Crystal; Space group; Case; Functional; Remark; VBM depth below vacuum [eV]; expt.
Sm2(CN2)3(01-12); R-3c, #167; -; r2SCAN+rVV10; 4f levels left out; 6.0; -
CuHg2InSe4; I-42m; (001) surface; r2SCAN+rVV10; -; 5.0; -
BaYAgSe3(130); Cmcm, #63; -; r2SCAN+rVV10; -; 4.5; -
tetragonal strontium molybdate(VI); -; (001) face; r²SCAN; -; 7.4; -
Mg3SeS2(01-12); P-3m1, #164; -; r²SCAN; -; 5.2; -
MgHgZn2Se4; I-42m; (102) surface; r2SCAN+rVV10; -; 6.0; -
alpha-germanium(II) selenide(100); -; -; r2SCAN+rVV10; -; 5.0; ionisation energy = 5.12 eV (orthorhombic layered, (100) face, UPS)
PbCu2S2(001); Pnma, #62; -; r2SCAN+rVV10; -; 4.1; -
rock-salt scandium(III) nitride(511); Fm-3m, #225; -; r2SCAN+rVV10; -; 3.1; -
BaZnGaF7(10-2); P21/c, #14; -; r²SCAN; -; 8.8; -
orthorhombic vanadia(001); Pmmn, #59; -; r2SCAN+U; -; 9.1; -
CuScSnS3(010); Cmc21, #36; -; r²SCAN; -; 4.6; -